{"compound": "orthorhombic BaMnF4 (barium manganese fluoride)", "space_group": "Cmc21, orthorhombic", "method": "optB88-vdW, Reuss's bound, as under hydrostatic pressure", "B_0 [GPa]": 50}
{"compound": "layered lithium cobalt oxide", "space_group": "R-3m, rhombohedral", "lab value": "bulk modulus 141 GPa (layered rhombohedral (O3), powder, 300 K, high-pressure synchrotron XRD)", "method": "optB86b-vdW, Reuss's bound, as under hydrostatic pressure", "B_0 [GPa]": 150}
{"compound": "zinc-blende gallium phosphide", "space_group": "F-43m, cubic", "lab value": "bulk modulus 88.7 GPa", "method": "PBEsol", "B_0 [GPa]": 85}
{"compound": "tetragonal EuIrGe3", "space_group": "I4mm, tetragonal", "lab value": "bulk modulus 101.4 GPa (powder, synchrotron XRD in neon)", "method": "r2SCANh", "B_0 [GPa]": 103}
{"compound": "Ni3Sn4", "space_group": "C2/m", "method": "vdW-DF-cx", "B_0 [GPa]": 112}
{"compound": "Nb2CAs MAX phase", "space_group": "P63/mmc, hexagonal", "lab value": "bulk modulus 224 GPa (MAX phase)", "method": "rev-vdW-DF2", "B_0 [GPa]": 212}
{"compound": "Cd2SiO4", "space_group": "Fddd", "lab value": "bulk modulus 119.5 GPa (by diffraction, on a single crystal)", "method": "BEEF-vdW", "B_0 [GPa]": 106}
{"compound": "bixbyite indium oxide", "space_group": "Ia-3, cubic", "lab value": "bulk modulus 184 GPa (powder, synchrotron XRD in diamond anvil cell at room temperature)", "method": "revPBE+D3", "B_0 [GPa]": 147}
{"compound": "triclinic copper tungstate", "lab value": "bulk modulus 139 GPa (triclinic cuproscheelite, high-pressure powder x-ray diffraction)", "method": "LAK, Reuss's bound, as under hydrostatic pressure", "B_0 [GPa]": 85}
{"compound": "omega-tungsten diboride", "lab value": "bulk modulus 349 GPa (powder, ultrasonic)", "method": "RPBE", "B_0 [GPa]": 312}
{"compound": "alpha-MoSi2", "space_group": "I4/mmm", "lab value": "bulk modulus 193.5 GPa (tetragonal, sample density 6.041 g/cm3, about 97% dense)", "method": "PBEsol", "B_0 [GPa]": 221}
{"compound": "Ni2Si", "space_group": "Pnma", "lab value": "bulk modulus 147 GPa (Pbnm, third-order Birch-Murnaghan fit to 75 GPa, X-ray diffraction)", "method": "revPBE, Reuss's bound, as under hydrostatic pressure", "B_0 [GPa]": 176}
{"compound": "Co3Al2Si3O12", "space_group": "Ia-3d", "method": "revPBE", "B_0 [GPa]": 132}
{"compound": "β-gallium(II) sulfide", "lab value": "bulk modulus 37 GPa", "method": "PBE0", "B_0 [GPa]": 16}
{"compound": "orthorhombic GdFeO3 (gadolinium orthoferrite)", "space_group": "Pnma, orthorhombic", "lab value": "bulk modulus 182.9 GPa (orthorhombic perovskite, single crystal, high-pressure single-crystal X-ray diffraction)", "method": "BEEF-vdW, under hydrostatic pressure", "B_0 [GPa]": 156}
{"compound": "cubic perovskite potassium manganese fluoride", "space_group": "Pm-3m, cubic", "lab value": "bulk modulus 64.89 GPa (perovskite, single crystal, 298 K, adiabatic, ultrasonic pulse)", "method": "revPBE", "B_0 [GPa]": 52}
{"compound": "rock-salt NbC", "space_group": "Fm-3m", "lab value": "bulk modulus 281 GPa (powder, synchrotron X-ray diffraction in a diamond anvil cell to 38 GPa)", "method": "revTPSS", "B_0 [GPa]": 313}
{"compound": "3R-cuprous chromite", "lab value": "bulk modulus 156 GPa (delafossite, powder, 298 K, 3rd-order Birch-Murnaghan fit, high-pressure XRD)", "method": "r2SCAN0", "B_0 [GPa]": 184}
{"compound": "grossular (Ca3Al2Si3O12)", "lab value": "bulk modulus 167.8 GPa (grossular garnet, 300 K, adiabatic, isotropic average)", "method": "r2SCANh", "B_0 [GPa]": 175}
{"compound": "BaTiSi3O9", "space_group": "P-6c2", "lab value": "bulk modulus 117.9 GPa (benitoite, low-pressure hexagonal, single crystal, single-crystal X-ray diffraction compression)", "method": "r2SCAN0", "B_0 [GPa]": 128}
{"compound": "karrooite (magnesium dititanate)", "lab value": "bulk modulus 158 GPa (karrooite, pseudobrookite type, disordered cations, isothermal, K' fixed at 4, high-pressure X-ray diffraction)", "method": "LDA", "B_0 [GPa]": 185}
{"compound": "huntite-type gadolinium iron borate", "method": "r2SCAN+D3, Reuss's bound, as under hydrostatic pressure", "B_0 [GPa]": 173}
{"compound": "MnWO4", "space_group": "P2/c", "lab value": "bulk modulus 131 GPa (single crystal, high-pressure single-crystal diffraction of Macavei and Schulz)", "method": "r2SCANh", "B_0 [GPa]": 143}
{"compound": "CaTi2O4-type magnesium chromite", "lab value": "bulk modulus 185.4 GPa (with its pressure derivative fixed at 4, by x-ray diffraction under pressure)", "method": "HSE06", "B_0 [GPa]": 205}
{"compound": "rock-salt nickel oxide", "lab value": "bulk modulus 205 GPa (bunsenite, single crystal, 298 K, adiabatic)", "method": "PBE", "B_0 [GPa]": 194}
{"compound": "cubic EuTiO3 (europium titanate)", "space_group": "Pm-3m, cubic", "lab value": "bulk modulus 180.9 GPa (cubic perovskite, powder, 300 K, high-pressure x-ray diffraction)", "method": "revPBE", "B_0 [GPa]": 166}
{"compound": "rhombohedral antimony telluride", "space_group": "R-3m, rhombohedral", "lab value": "bulk modulus 40 GPa (equation of state with B' = 4.0)", "method": "vdW-DF2, Reuss's bound, as under hydrostatic pressure", "B_0 [GPa]": 18}
{"compound": "CuSe3Br", "space_group": "Pmna", "method": "BLYP", "remark": "it relaxed far from the starting structure", "B_0 [GPa]": 13}
{"compound": "bertrandite Be4Si2O7(OH)2", "lab value": "bulk modulus 70 GPa (bertrandite, single crystal, isothermal, static compression)", "method": "PBE", "B_0 [GPa]": 73}
{"compound": "B2 ruthenium aluminide", "lab value": "bulk modulus 208 GPa", "method": "SCAN", "B_0 [GPa]": 235}
{"compound": "spessartine (Mn3Al2Si3O12)", "lab value": "bulk modulus 174 GPa (spessartine, 298 K)", "method": "r2SCAN+U", "B_0 [GPa]": 179}
{"compound": "Ag", "space_group": "Fm-3m", "lab value": "bulk modulus 103.6 GPa (single crystal, from (C11+2C12)/3, ultrasonic)", "method": "SCAN", "B_0 [GPa]": 110}